formula  space group  system  functional  result  measured
cubic BiCaTl  No. 216  -  GGA-PBEsol  min. optical phonon freq. at Γ (imag. as negative) 82.03 cm-1  -
tetragonal Al2Ru  No. 139  at a pressure of 12 GPa  MACE-MPA-0 (machine-learned potential)  min. optical phonon freq. at Γ (imag. as negative) 267.0 cm-1  -
monoclinic N8Si3Zr3  No. 6  -  PET-MAD-S 1.6 (machine-learned potential)  min. optical phonon freq. at Γ (imag. as negative) 42.22 cm-1  -
tetragonal BrCsGeI2  No. 123  -  GGA-PBEsol  min. optical phonon freq. at Γ (imag. as negative) -74.51 cm-1  -
tetragonal Bi2Cd  No. 139  lattice fixed to that of Bi2Pd  PBE+D3(BJ)  min. optical phonon freq. at Γ (imag. as negative) 46.98 cm-1  -
cubic perovskite F3RbZn  -  -  GGA-PBE  min. optical phonon freq. at Γ (imag. as negative) 111.8 cm-1; mean high-frequency relative permittivity 2.480; long-wavelength index of refraction (isotropic average) 1.575; signed birefringence (nε − nω) 0.000  refractive index 1.508 (powder, at 589 nm, grain immersion)
t-HfO2  -  +2% (001) biaxial strain  GGA-PBEsol  min. optical phonon freq. at Γ (imag. as negative) 47.76 cm-1  -
SSeW  -  sheet, ε_biax = -1.5% in plane  GGA-PBEsol  min. optical phonon freq. at Γ (imag. as negative) 203.4 cm-1  -